Computed values

Q: What does SevenNet-l3i5 (machine-learned potential) give for ordered MnHf0.5Ti0.5O3 in No. 146 (-0.5% equibiaxial strain in (0001))?
A: The volume is 12 Å³ per atom.

Q: What does PBEsol give for Au2AgSn in No. 38 (+1.5% uniaxial strain parallel to [001])?
A: The volume is 18 Å³ per atom.

Task: estimate the PBE result for Ta2O5 in No. 25 (+2% equibiaxial strain in (100)).
Answer: volume 13 Å³ per atom
In experiments on unstrained Ta2O5 (Pmmm), the volume is 12.73 Å³/atom (diffraction).

Q: What does PBE give for C7Si5 in No. 8?
A: The volume is 10 Å³ per atom.

Q: What does PBE+D4 give for AlB3As4 in No. 25?
A: The volume is 19 Å³ per atom.

Task: estimate the r²SCAN result for W2MoC3 in No. 187 (+1% uniaxial strain parallel to [11-20]).
Answer: volume 10 Å³ per atom

Q: What does PBEsol give for NbP in I41md (+1% biaxial strain in the (100) plane)?
A: The volume is 16 Å³ per atom.

Q: What does LDA give for MnP-type NiSi in No. 62?
A: The volume is 11 Å³ per atom.
As measured, NiSi (Pnma) has a volume of 12.15 Å³/atom (diffraction).